Crystal & Space group & Method & Result & experiment \\
\hline
tantalum nitride Ta$_{4}$N$_{5}$ & I4/m, No. 87 & the Boltzmann equation for a metal (on r²SCAN's electron-phonon coupling, with PBEsol's spin-orbit correction) & mean free path of electrons at 300 K in r2SCAN, with any correction for spin-orbit coupling 3.0 nm; phonon-limited resistivity at 300 K 80.07 μΩ cm; resistivity at 300 K of a square wire 8 nm wide in r2SCAN, with any correction for spin-orbit coupling 54.4 μΩ cm; Drude lifetime of the electrons at 300 K in r2SCAN, with any correction for spin-orbit coupling 2.2 fs; ratio of the highest to the lowest resistivity by direction in r2SCAN, with any correction for spin-orbit coupling 2.43; phonon-limited resistivity at 300 K along the best direction in r2SCAN, with any correction for spin-orbit coupling 48.69 μΩ cm & - \\
potassium metatitanate & Cmcm, No. 63 & r²SCAN+U & shear modulus 28 GPa; Young's modulus 72 GPa & - \\
B20 iron monosilicide & - & DFT (PBEsol) & shear modulus 153 GPa; Young's modulus 379 GPa & shear modulus = 116.5 GPa (ultrasonic interferometry with synchrotron X-rays), Young's modulus = 310 GPa \\
Ag$_{2}$MgGeSe$_{4}$ & I-4, No. 82 & hybrid DFT (HSE06) & formation energy -0.58 eV per atom & - \\